formula & symmetry & system & functional & remark & result & experimental value \\
\hline
Al2AsN(0 1 0) surface & Cm & 3.6 Å thick film & r2SCAN & - & ionization potential 5.78 eV & - \\
AgP2 & P21/c & - & PBEsol & - & lattice constant a 6.141 Å; lattice constant b 5.021 Å; lattice constant c 7.757 Å & a = 6.217, b = 5.059, c = 7.806 Å (on the paper's own axes) \\
SnSi5(0 1 0) surface & Imm2 & H-terminated 5.9 Å slab & HSE06@PBE & - & computed band gap 1.75 eV & - \\
B4N2AsP & P1 & - & revPBE+D3(BJ) & - & density of states within about 0.4 eV of the Fermi level 0.125 states/eV per atom & - \\
Bi2Te3 (bismuth telluride) & R-3m & freestanding sheet, 3-layer stack & optB86b-vdW & - & electron affinity 4.61 eV & Bi2Te3 (R-3m): electron affinity 5.2 eV \\
NbO2 & C2/m & (100) surface, 12.2 Å film & r2SCAN & - & density of states within about 0.2 eV of the Fermi level 0.404 states/eV per atom & - \\
WMoAs2I2 & Pm & freestanding sheet, thickness 1 layer & PBE+D3(BJ) & doubtful & work function 3.21 eV & - \\
YPtCu4 & F-43m & neutral Pt vacancy, 24-atom cell, from the pure elements & PET-OMat-S (machine-learned potential) & - & formation energy 2.25 eV & - \\